Simulation summary

When rhombohedral Al4PtRu3 (R-3m, No. 166) is calculated with DFT (PBEsol), the single-crystal elastic constant C33 is 389.9 GPa, the single-crystal elastic constant C44 is 126.3 GPa, the Poisson's ratio (Voigt–Reuss–Hill average) is 0.258, the longitudinal sound velocity vl (polycrystalline) is 6.411 km s⁻¹, the isotropic aggregate VS is 3.660 km s⁻¹ and the ΘD (elastic) is 511.2 K.

We ran DFT (PBEsol) on hexagonal Hf5Si4 (P6_3/mcm, No. 193) and found that its single-crystal elastic constant C33 is 279.4 GPa, its single-crystal elastic constant C44 is 92.62 GPa and its Poisson's ratio (Voigt–Reuss–Hill average) is 0.230.

When trigonal WAlLaO6 (P312, No. 149) is calculated with DFT (PBEsol), the single-crystal elastic constant C33 is 185.0 GPa, the single-crystal elastic constant C44 is 53.11 GPa, the Poisson's ratio (Voigt–Reuss–Hill average) is 0.332, the longitudinal sound velocity vl (polycrystalline) is 5.888 km s⁻¹, the isotropic aggregate VS is 2.956 km s⁻¹ and the ΘD (elastic) is 423.3 K.

When RbK2OCl (P4/mbm) is calculated with DFT (PBEsol), the single-crystal elastic constant C33 is 50.28 GPa, the single-crystal elastic constant C44 is 10.61 GPa, the Poisson's ratio (Voigt–Reuss–Hill average) is 0.260, the longitudinal sound velocity vl (polycrystalline) is 3.740 km s⁻¹, the isotropic aggregate VS is 2.131 km s⁻¹ and the ΘD (elastic) is 233.7 K.

We ran DFT (PBEsol) on La3IrNi2Sn3 (P-62m) and found that its single-crystal elastic constant C33 is 169.5 GPa, its single-crystal elastic constant C44 is 58.86 GPa, its Poisson's ratio (Voigt–Reuss–Hill average) is 0.287, its longitudinal sound velocity vl (polycrystalline) is 4.243 km s⁻¹, its isotropic aggregate VS is 2.317 km s⁻¹ and its ΘD (elastic) is 275.4 K.

We ran HSE06 hybrid DFT on WC-type VN and found that its single-crystal elastic constant C33 is 1055 GPa, its single-crystal elastic constant C44 is 317.1 GPa, its Poisson's ratio (Voigt–Reuss–Hill average) is 0.190, its longitudinal sound velocity vl (polycrystalline) is 10.99 km s⁻¹, its isotropic aggregate VS is 6.800 km s⁻¹ and its ΘD (elastic) is 1104 K. As measured, VN (B1, Fm-3m) has a Debye temperature of 420 K (calorimetric, computed per mole of metal atoms only, low-temperature specific heat). As measured, VN (Fm-3m) has a Poisson's ratio of 0.256 (film, VRH average of measured elastic constants).

When Y5N (R-3m) is calculated with DFT (PBEsol), the single-crystal elastic constant C33 is 114.9 GPa, the single-crystal elastic constant C44 is 15.34 GPa, the Poisson's ratio (Voigt–Reuss–Hill average) is 0.287, the longitudinal sound velocity vl (polycrystalline) is 4.327 km s⁻¹, the isotropic aggregate VS is 2.366 km s⁻¹ and the ΘD (elastic) is 266.7 K.

We ran DFT (PBEsol) on Ca2Zn2SiGe (P-6m2) and found that its single-crystal elastic constant C33 is 58.46 GPa, its single-crystal elastic constant C44 is 41.90 GPa, its Poisson's ratio (Voigt–Reuss–Hill average) is 0.191, its longitudinal sound velocity vl (polycrystalline) is 5.273 km s⁻¹, its isotropic aggregate VS is 3.259 km s⁻¹ and its ΘD (elastic) is 389.9 K.

When tetragonal IrRuYSi2 (I-4m2, No. 119) is calculated with DFT (PBEsol), the single-crystal elastic constant C33 is 289.9 GPa, the single-crystal elastic constant C44 is 95.88 GPa and the Poisson's ratio (Voigt–Reuss–Hill average) is 0.257.

When trigonal Mo3NbSe4Te4 (P3m1, No. 156) is calculated with rVV10, the single-crystal elastic constant C33 is 54.32 GPa, the single-crystal elastic constant C44 is 12.69 GPa and the Poisson's ratio (Voigt–Reuss–Hill average) is 0.256.

When Y3MoO6 (R-3) is calculated with Hartree-Fock, the single-crystal elastic constant C33 is 219.9 GPa, the single-crystal elastic constant C44 is 73.39 GPa, the largest local magnetic moment (spin contribution) is 2.228 μB and the Poisson's ratio (Voigt–Reuss–Hill average) is 0.300.

We ran DFT (PBEsol) on tetragonal Zn2CuY3 (P4/mmm, No. 123) and found that its single-crystal elastic constant C33 is 101.9 GPa, its single-crystal elastic constant C44 is 40.54 GPa, its Poisson's ratio (Voigt–Reuss–Hill average) is 0.287, its longitudinal sound velocity vl (polycrystalline) is 4.393 km s⁻¹, its isotropic aggregate VS is 2.400 km s⁻¹ and its ΘD (elastic) is 287.9 K.